Simulation summary

We ran rev-vdW-DF2 on In2B4N5P (P3m1) and found that its density is 4.070 g/cm³, its mean distance to the nearest neighbour is 1.832 Å, its lattice constant a is 2.600 Å, its lattice constant c is 26.05 Å and its mean distance from the In site to its first shell of neighbours is 2.762 Å.
We ran HSE06+D3(BJ) on elemental selenium (No. 67) (at 1.5 GPa) and found that its volume is 25.6 Å³/atom. When Se (P21/c) at ambient pressure is measured, the volume is 29.25 Å³/atom (150 K, diffraction).
When Sc6TeSe4 (C2/m) is calculated with MACE-MPA-0 (machine-learned potential), the bulk modulus is 69 GPa.
We ran r2SCAN on Tl2Ag2SeS (No. 46) and found that its energy of formation is -0.29 eV/atom.
When Ir5Al7 (No. 156) (on the lattice of Ir5Co7) is calculated with HSE06, the calculated band gap is 0.00 eV.
When Cu2InBSe4 (No. 39) is calculated with PBEsol (remark: doubtful: it relaxed to a cell whose proportions differ from the given one's by over 8%), the volume is 20.2 Å³/atom.
When ZrCo7 (Fm-3m) (on the lattice of ZrIr7) is calculated with PBEsol, the density of states within about 0.2 eV of the Fermi level is 1.363 states/eV per atom, the spin polarisation near the Fermi level is -83.55 %, the shear modulus (Hill average) is 37.73 GPa, the Young's modulus (Hill average) is 91.84 GPa, the elastic constant C11 is 86.92 GPa and the elastic constant C12 is 37.66 GPa.
We ran PBEsol on magnesium gallium oxide (No. 62) (+3.38% shear strain between [100] and [010]) and found that its mean electron mass is 0.26 m_e.
When Ag2Au6GaSb (No. 5) is calculated with HSE06, the calculated band gap is 0.00 eV.
When Mn2CoPb (No. 216) (on the lattice of Mn2CoGe) is calculated with PBEsol, the bulk modulus is 399 GPa.
When TiNiGe (No. 187) (on the lattice of TiIrGe) is calculated with PET-OMat-S (machine-learned potential), the elastic constant C44 is 50.91 GPa, the Poisson's ratio (Hill average) is 0.257, the longitudinal speed of sound in a polycrystal is 5.173 km/s, the transverse speed of sound in a polycrystal is 2.958 km/s and the elastic Debye temperature is 394.2 K.
When AuCu2Sn4 (No. 12) is calculated with PET-OMAD-S (machine-learned potential), the lowest optical phonon at the zone centre (negative if imaginary) is 59.03 cm⁻¹.
We ran r2SCAN on Pb2TcO4 (No. 139) and found that its energy of formation is -1.33 eV/atom.
When gadolinium orthovanadate (No. 141) (-2.4% uniaxial strain along [001], other dimensions held) is calculated with PBEsol, the mean distance to the nearest neighbour is 1.806 Å, the shortest distance from Gd to its first shell of neighbours is 2.318 Å and the longest distance from Gd to its first shell of neighbours is 2.400 Å.
When Co3AgRu3 (I4mm) is calculated with PBEsol, the density of states within about 0.2 eV of the Fermi level is 1.222 states/eV per atom, the spin polarisation near the Fermi level is -20.09 % and the largest spin moment on one atom is 1.663 μB.
When CsKPdSi2 (No. 187) is calculated with LDA, the bulk modulus is 23 GPa.
When Cs3RbK2P2 (P3m1) is calculated with PET-MAD-S 1.6 (machine-learned potential), the bulk modulus is 14 GPa.
When VMo3Au2 (No. 1) is calculated with HSE06, the energy of formation is 0.15 eV/atom.
When C20H14N2 (P-1) (at 2 GPa) is calculated with HSE06+D3, the calculated smallest direct gap is 2.888 eV and the hole mass (harmonic mean over directions) is 2.504 m_e.
When C10H2Cl2O2S2 (No. 15) is calculated with r²SCAN+rVV10, the calculated band gap is 0.99 eV.
When PdCu (No. 59) is calculated with HSE06, the volume is 13.6 Å³/atom. When PdCu (Pm-3m) is measured, the volume is 13.34 Å³/atom (diffraction).
When AuGe4 (Ccce) is calculated with PBEsol, the energy of formation is 0.09 eV/atom.
When CoPtAuAgSn4 (No. 8) is calculated with PET-OMat-S (machine-learned potential) (remark: without LO-TO splitting), the top optical phonon is 204 cm-1.
We ran r2SCAN on TlAt (Fm-3m) and found that its elastic constant C44 is 2.57 GPa, its Poisson's ratio (Hill average) is 0.322, its longitudinal speed of sound in a polycrystal is 1.786 km/s, its transverse speed of sound in a polycrystal is 0.915 km/s and its elastic Debye temperature is 85.18 K.